Computed values

calcium zinc oxide Ca₅ZnO₆ in P3̄m1 by DFT (LDA) => average volume per atom 12.4 A^3/atom
LuYFe₄ intermetallic in F4̄3m by DFT-PBEsol => electronic DOS in a window of about ±0.2 eV centered on the Fermi energy 0.929 states/eV per atom, DOS spin polarization near E_F 10.41 %, largest local magnetic moment (spin contribution) 1.658 μ_B
strontium titanium lead oxide Sr₂TiPbO₆ in P4/mmm, pressurized to 6 GPa by DFT (LDA) => computed E_g 0.38 eV
GeHfN₈Si₄ in I4̄, ε_[001] = +0.5%, uniaxial by DFT-PBEsol (remark: doubtful) => direction-averaged hole mass m_h (harmonic mean) 2.268 m0
cesium sulfide Cs₂S₃ in Cmc2₁ by PET-OMat-S (machine-learned potential) => average volume per atom 37.0 A^3/atom; vs experimental value: volume 34.21 Å³/atom (diffraction)
purple plague (Al₂Au) by DFT-PBEsol => B_0 115 GPa
GeTiO4 in F-43m by DFT-PBEsol => lattice parameter a 8.160 Å, theoretical density 2.256 g cm⁻³
Sr4RhTaO8 in C2/m, +4.5% shear strain between [100] and [010] by DFT-PBE (remark: doubtful: the gap is so narrow that the bands may be crossed or inverted) => computed E_g 0.13 eV
MnFePtNi intermetallic in Pmmm, +0.5% equibiaxial strain in (001) by DFT-PBE => longest Ni bond length in the first coordination shell 2.675 Å, relative change in the (001) interplanar spacing -0.617 %
IrRhPt₆ intermetallic in P6̄m2 by PET-OMAD-S (machine-learned potential) (remark: without LO-TO splitting) => maximum zone-center phonon frequency (no LO-TO splitting) 201 cm^-1
yttrium aluminum nitride YAlN₂ in P4/mmm, at the lattice parameters of YScN₂ by DFT (LDA) (remark: without LO-TO splitting) => maximum zone-center phonon frequency (no LO-TO splitting) 561 cm^-1
Sb2S3 in R-3m by SevenNet-0+D3(BJ) (machine-learned potential) (remark: without LO-TO splitting) => maximum zone-center phonon frequency (no LO-TO splitting) 299 cm^-1
Ag₃Pd₃Sn₂ intermetallic in Pmm2 by DFT-PBE => computed E_g 0.00 eV
potassium mercury fluoride K₂HgF₄ in I4/mmm by SevenNet-0+D3(BJ) (machine-learned potential) (remark: without LO-TO splitting) => maximum zone-center phonon frequency (no LO-TO splitting) 396 cm^-1
Sc3Ta3Cd2 in P-4m2 by PET-OMat-S (machine-learned potential) => average volume per atom 20.2 A^3/atom
ordered Ge₀.₁₂₅Si₀.₈₇₅ in P4̄3m by DFT-PBE => average volume per atom 20.8 A^3/atom
Ca3MgCrO6 in C2/c by DFT-r2SCAN => magnetization M 0.18 μB per atom
inverse spinel Ga₂MgO₄ in Imma, ε_[010] = -2.4%, uniaxial by DFT-r2SCAN => computed lowest direct band-gap energy E_dir 3.549 eV
magnesium mercury zinc telluride MgHgZnTe₃ in Imm2 by DFT (LDA) => direction-averaged hole mass m_h (harmonic mean) 0.152 m0
Ni₃Au₅ intermetallic in P4mm by DFT (LDA) => largest local magnetic moment (spin contribution) 0.439 μ_B
AlC₂Mo₃ MAX phase, +2.4% equibiaxial strain in (0001) by DFT (LDA) => average volume per atom 12.3 A^3/atom
ordered Cr₂S₁.₅Se₁.₅ in R3, ε_[0001] = +1.6%, uniaxial by DFT-PBEsol => average volume per atom 17.1 A^3/atom
RuRh₂Ni intermetallic in P3m1 by MACE-MPA-0 (machine-learned potential) => single-crystal elastic constant C44 99.51 GPa, ν_VRH 0.300, longitudinal acoustic velocity (polycrystalline average) 6.074 km/s, polycrystalline transverse sound velocity 3.249 km/s, Θ_D (elastic) 455.8 K
TaRuCoAl intermetallic in P4mm, pressurized to 4 GPa by DFT (LDA) => average volume per atom 13.1 A^3/atom
TaNbN2 in P-6 by PET-OMat-S (machine-learned potential) => enthalpy of formation -1.14 eV/atom
alpha-HNaO in Cmcm by GW (G0W0 from LDA) => computed lowest direct band-gap energy E_dir 5.790 eV
GeScBiTe4 in I-4m2 by DFT-r2SCAN => lattice parameter a 6.078 Å, cell length c 12.06 Å, theoretical density 6.239 g cm⁻³, average nearest-neighbor distance 2.935 Å, shortest Sc nearest-neighbour distance 2.916 Å, longest Sc bond length in the first coordination shell 3.040 Å
ordered Ge₀.₅Si₀.₅O₂ in Pmn2₁, +0.8% equibiaxial strain in (001) by DFT-PBEsol => longest Ge bond length in the first coordination shell 1.938 Å, relative change in the (001) interplanar spacing -0.802 %
tantalum nitride TaN in P6₃mc by DFT-r2SCAN => theoretical density 12.50 g cm⁻³, average nearest-neighbor distance 1.963 Å, lattice parameter a 3.135 Å, cell length c 6.086 Å, average distance from the Ta site to its 4 nearest neighbors 2.071 Å; vs experimental value: TaN (hexagonal, P-62m): density 14.1 g/cm³ (directly measured, not X-ray density)
InGaTe2 in I222 by PBE+rVV10L => average volume per atom 29.8 A^3/atom
YNiBi intermetallic in F4̄3m, at the lattice parameters of YPtBi by DFT-PBEsol => computed E_g 0.00 eV
lead phosphide PbP in Fm3̄m, pressurized to 4 GPa by DFT (LDA) => electronic DOS in a window of about ±0.2 eV centered on the Fermi energy 0.335 states/eV per atom, mean carrier speed at the Fermi energy 13.87 10⁵ m/s